Computed values

According to r²SCAN, Yb2Ge2O7 (Fd-3m) has a V/N of 10.8 Å³ per atom. In the lab, it shows a volume of 10.78 Å³/atom (diffraction).
According to r²SCAN+rVV10, B4ErHoOs2 (P2_1/m, No. 11) has a modulus of rigidity (G) of 144 GPa and an E-modulus of 356 GPa.
According to r²SCAN, calcium scandate (Pnma, No. 62) has a magnetic moment per atom of 0.00 μB per atom.
According to G0W0@r²SCAN, before the exciton, HgO40Si8Sr23 (P2, No. 3) has a calculated QP gap E_g (G₀W₀, no e–h interaction) of 5.04 eV.
According to r²SCAN, C3SiTa2 (P-3m1, No. 164) has a modulus of rigidity (G) of 167 GPa and an E-modulus of 413 GPa.
According to r²SCAN, HoLaO4SiTe (Pbcm, No. 57) has a crystallographic density D_x of 6.98 g/cc.
At the r²SCAN level, AlCu6Ni10W (Pmm2, No. 25) shows a modulus of rigidity (G) of 80 GPa and an E-modulus of 213 GPa.
According to HSE06, CsGe (P-43n) has a calculated direct gap E_g^dir of 1.95 eV and a calculated band gap in the presence of spin-orbit coupling of 1.94 eV.